In experiments on unstrained NaNbO3 (Pbcm), the smallest direct gap is 4.45 eV (295 K, spectroscopic ellipsometry). At the HSE06 level, the sodium niobium oxide NaNbO3 in P4mm (+1.8% shear strain between [001] and [110]) shows a calculated minimum vertical band gap of 4.303 eV, an energy difference ΔE with respect to the unstrained lattice of 0.330 meV per atom and a shearing stress of 0.732 GPa.
Experimentally, Bi2Se3 (R-3m) has a band gap of 0.3 eV (298 K). At the HSE06 level, guanajuatite (Bi2Se3) shows a calculated minimum vertical band gap of 1.515 eV.
At the HSE06 level, the lead cadmium sulfide Pb2CdS3 in I4/mmm (+1.5% biaxial strain in the (110) plane) shows a calculated minimum vertical band gap of 1.609 eV, an energy difference ΔE with respect to the unstrained lattice of 3.451 meV per atom and an average in-plane stress (σxx + σyy)/2 (tensile > 0) of 1.386 GPa.
At the HSE06+D3 level, C4H8N3O4P in P1 (at 3 GPa) shows a calculated minimum vertical band gap of 4.495 eV.
Measurements on Mo0.25W0.75S2 (alloy, P63/mmc) find an optical gap of 1.9 eV (1 layer, reflectance contrast at room temperature). At the r2SCAN level, the tungsten molybdenum sulfide W3MoS8 in Imm2 (-1% biaxial strain in the (010) plane) shows a calculated minimum vertical band gap of 1.708 eV.
At the MS2 level, Ca4Cu4SSe4Te in P-1 shows a calculated minimum vertical band gap of 1.088 eV.
At the LDA level, Mg5Hg2Se7 in R3m shows a calculated minimum vertical band gap of 0.439 eV.
According to rSCAN, BLiSe2 in I-42d (-1% uniaxial strain along [001]) has a calculated minimum vertical band gap of 2.358 eV.
According to r²SCAN0, the potassium sodium bismuth arsenide K6Na6BiAs3 in Cm has a calculated minimum vertical band gap of 1.333 eV.
According to rSCAN, NaCu7O4 in C2/m has a calculated minimum vertical band gap of 1.061 eV.
According to HSE06+D3(BJ), ZrSn2S6 in P-31c has a calculated minimum vertical band gap of 1.712 eV.
According to LDA, the tin oxide Sn3O4 in P2_1/c (-0.75% uniaxial strain along [001]) has a calculated minimum vertical band gap of 2.100 eV.
At the HSE06 level, the barium zirconium oxide Ba4Zr3O10 in I4/mmm (at 8 GPa) shows a calculated minimum vertical band gap of 4.942 eV.
According to PBEsol, the calcium scandium silver telluride CaScAgTe3 in Cmcm (on the lattice of SrScAgTe3) has a calculated minimum vertical band gap of 0.500 eV.
At the HSE06 level, a nanosheet of magnesium chloride MgCl2 (-0.5% biaxial strain in its plane) shows a calculated minimum vertical band gap of 7.515 eV, a hole effective mass mh* harmonically averaged over directions of 0.932 m_0, an energy difference ΔE with respect to the unstrained lattice of 0.356 meV per atom and an avg. in-plane σ2D (tension > 0) of -0.284 N/m.
At the HSE06 level, Ba3C3N3Rh in P6_3/m (at 2 GPa) shows a calculated minimum vertical band gap of 1.661 eV.
At the DD-RSH-CAM level, C20H14N2 in P-1 (at 3 GPa) shows a calculated minimum vertical band gap of 3.665 eV.
At the r2SCAN level, the sodium rhodium selenide NaRhSe2 in R-3m shows a calculated minimum vertical band gap of 1.055 eV.
Measurements on Ca3V2O8 (R3c) find an optical gap of 3.5 eV (fundamental absorption boundary, optical absorption). At the evGW@r²SCAN level, the calcium vanadium oxide Ca3V2O8 in C2/m shows a calculated minimum vertical band gap of 7.190 eV.
Experimentally, ZnMoO4 (wolframite, P2/c) has a band gap of 3.22 eV. According to HISS, the zinc molybdenum oxide ZnMoO4 in C2/c has a calculated minimum vertical band gap of 4.935 eV and a hole effective mass mh* harmonically averaged over directions of 1.421 m_0.
According to TPSS, the tin carbide SnC in P6_3mc (-0.8% uniaxial strain along [11-20]) has a calculated minimum vertical band gap of 0.676 eV.
At the HSE06 level, Pb3ZnTe4 in P-43m shows a calculated minimum vertical band gap of 1.335 eV.
According to HSE06, AgInS2O8 in C2/m has a calculated minimum vertical band gap of 4.529 eV and an optical transition energy (median) of 13.47 eV.
According to GW (G₀W₀@HSE06), Cs2HKO8Se2 in C2/m has a calculated minimum vertical band gap of 7.930 eV.
At the HSE06@PBE level, AlAsInP in Pmm2 shows a calculated minimum vertical band gap of 1.822 eV.
According to r2SCAN, BeCd5S4Te2 in P3m1 has a calculated minimum vertical band gap of 0.226 eV.
According to PBEsol, SSe2TeZn4 in Cm (+2.4% uniaxial strain along [010]) has a calculated minimum vertical band gap of 0.923 eV.
At the HSE06 level, the magnesium tin telluride Mg2SnTe4 in I-42m shows a calculated minimum vertical band gap of 2.121 eV, a modulus of rigidity (Hill average) of 10.34 GPa, an E_Hill of 26.50 GPa, a second-order elastic constant C11 of 28.19 GPa, a second-order elastic constant C12 of 11.41 GPa and a second-order elastic constant C13 of 18.86 GPa.
According to mBJ, Be4ZnSe5 in I-4m2 has a calculated minimum vertical band gap of 3.523 eV.
At the r2SCAN level, the sodium gold sulfide NaAuS2 in Cmcm shows a calculated minimum vertical band gap of 0.950 eV.
At the HSE06+D3(BJ) level, C10H6O6 in C2/c shows a calculated minimum vertical band gap of 3.516 eV.
As measured, MgTe (F-43m) has a band gap of 3.6 eV. At the r²SCAN+D3(BJ) level, MgTe in P-3m1 shows a calculated minimum vertical band gap of 2.530 eV.